DFT results

crystal  symmetry  case  functional  ΔE$_f$ [eV per atom]  experiment
Ti$_2$GeO$_3$  C2  -  r2SCAN+U  -2.47  -
antiperovskite Co$_3$ZnC  -  -  PBEsol  -0.07  -
copper beryllium oxide Cu$_2$Be$_2$O$_5$  Pm  -  r²SCAN  -1.50  -
magnesium tin phosphide MgSnP$_2$  Pca2$_1$  -  r²SCAN  -0.41  -
silver titanium sulfide Ag$_5$TiS$_4$  P-1  -  r2SCAN+rVV10  -0.46  -
gadolinium oxide Gd$_4$O$_5$  I4cm  -  r²SCAN  -3.42  -
nickel ruthenium telluride NiRuTe$_4$  P-1  -  r²SCAN  -0.22  -
Fe5PdGa6  Immm  -  r²SCAN  -0.13  -
CuIn2GeO6  Pna21  -  r²SCAN  -1.46  -
SiB2O5  Ama2  -  r²SCAN  -2.69  -
TiCrB4  R-3m  -  r²SCAN  -0.70  -
LiMgGaAlPbBi  P4/mmm  -  r²SCAN  -0.11  -
tantalum molybdenum carbide Ta$_3$Mo$_3$C  P4/nmm  spin-paired calculation  r²SCAN  -0.33  -
Ag$_2$Ge$_2$RuS$_5$  P2$_1$/c  -  r2SCAN+rVV10  -0.28  -
iron zirconium sulfide Fe$_2$ZrS$_7$  Pmn2$_1$  -  r2SCAN+rVV10  -0.80  -
thallium neodymium vanadium nitride TlNdVN$_3$  P4/nmm  spin-paired calculation  r²SCAN  -0.93  -
gold niobium selenide AuNbSe$_4$  C2/m  -  r2SCAN+rVV10  -0.55  -
yttrium cobalt carbide YCoC  Cmcm  -  r²SCAN  -0.09  -
Ag$_9$Cu$_3$Au$_4$Te$_6$S$_2$  R3  spin-paired calculation  r2SCAN+rVV10  -0.05  -
GeTeSe4  P21/m  -  r2SCAN+rVV10  -0.11  -
zinc molybdenum nitride ZnMoN$_2$  P-6m2  -  r²SCAN  -0.34  -
gamma-bismuth tungstate  -  -  r2SCANh  -1.80  formation enthalpy -1441 kJ/mol (oxide-melt solution calorimetry)
intermetallic Rh$_2$FeIn  P4/mmm  -  r²SCAN  -0.33  -
copper hafnium tantalum telluride CuHfTaTe$_5$  C2/m  spin-paired calculation  r2SCAN+rVV10  -0.54  -
chromium osmium oxide Cr$_2$Os$_2$O$_{11}$  R-3m  -  r2SCAN+U+rVV10  -1.34  -
AlSi3N5  P21/m  -  r²SCAN  -1.30  -
magnesium tin arsenide MgSn$_2$As$_2$  C2  spin-paired calculation  r2SCAN+rVV10  -0.31  -
intermetallic ScMnInBi$_3$  P4/nmm  -  r2SCAN+rVV10  -0.17  -
Cu$_3$SbS$_4$  Pmn2$_1$  -  r2SCAN+rVV10  -0.30  Cu3SbS4 (I-42m): formation enthalpy -248 kJ/mol (powder, 298 K, EMF)
hexagonal dicobalt germanide  P6$_3$/mmc  -  r²SCAN  0.07  -
NiO(OH)  Cm  -  r2SCAN+rVV10  -1.09  NiO(OH) (phase not stated): formation enthalpy -391.2 kJ/mol (298 K)
CoSbF$_6$  P-1  -  r2SCAN+U+rVV10  -2.40  -